We ran RPBE on the (010) surface of CaGa (Cmcm) and found that its DFT-RPBE adsorption energy E_ads of N is -0.38 eV.

When MnCo5Ga2 (P4/mmm) is calculated with r²SCAN, the magnetic moment per atom is 1.28 μB per atom.

When Cs15SrTa8I48 (C2) is calculated with r2SCAN+rVV10, the shear modulus G is 6 GPa and the modulus of elasticity in tension is 17 GPa.

When NP₃Sr₆ (#14) is calculated with r²SCAN, the computed smallest valence-to-conduction band separation at the same k-point is 1.34 eV.

When B₂Ba₂MgO₆ (#166) is calculated with HSE06, the computed smallest valence-to-conduction band separation at the same k-point is 6.55 eV, the computed band gap including spin-orbit coupling is 6.55 eV, the ρ_calc is 5.03 g/cm3 and the energy above the convex hull of competing phases is -13 meV/atom.

We ran r2SCAN+U+rVV10 on the Li₄Ni₃O₁₆Ti₅(2 0 1̄) surface (#8) and found that its γ_surf is 1.13 J/m².

We ran r2SCAN+U on BMg₂O₅Ti (#55) and found that its V/N is 9.8 Å^3/atom.

We ran r²SCAN on the CCdHf₂(0001) surface (#194) and found that its γ_surf is 1.55 J/m².

We ran r²SCAN on Bi₂CuNi (#164) and found that its computed bandgap energy is 0.00 eV.

We ran the study of doping limits (r2SCAN, against HSE06's band edges) on CaPbSr (#62) and found that its E_C − E_F at the n-type doping limit is -0.618 eV and its VBM-referenced Fermi energy at the hole-doping limit is -0.73 eV.

We ran r2SCAN+rVV10 on AlCu₂La₂ (#71) and found that its compression modulus is 62 GPa.

When antiperovskite InNTi₃ is calculated with r2SCAN+rVV10, the V/N is 14.6 Å^3/atom.

We ran HSE06 on Zn2Sn2AsP3 (C2) and found that its magnetic moment per atom is 0.00 μB per atom.

When Ba₂CaMoO₆ (#225) is calculated with r²SCAN, the V/N is 14.8 Å^3/atom. In experiments on it, the volume is 14.71 Å³/atom (diffraction).

When Sr5Cu2N4 (P4/ncc) is calculated with HSE06, the computed bandgap energy is 0.77 eV.

When AlIr₂Nb (#123) is calculated with r²SCAN, the formation enthalpy is -0.87 eV per atom.